Simulation summary

We ran SCAN on FeSi₂ (Fm3̄m) and found that its volume is 12.7 Å³/atom. When FeSi2 (P4/mmm) is measured, the volume is 12.47 Å³/atom (diffraction).

When hexagonal HfB₂ is calculated with r2SCAN, the volume is 9.9 Å³/atom. In the lab, HfB2 (P6/mmm) shows a volume of 9.90 Å³/atom (diffraction).

We ran PBEsol on Al₃Ti₄ (P6/mmm) and found that its volume is 15.9 Å³/atom.

We ran PET-OMAD-S+D3(BJ) (machine-learned potential) on C₁₀H₁₀AuN₂Se₈ (P1̄) and found that its volume is 13.2 Å³/atom.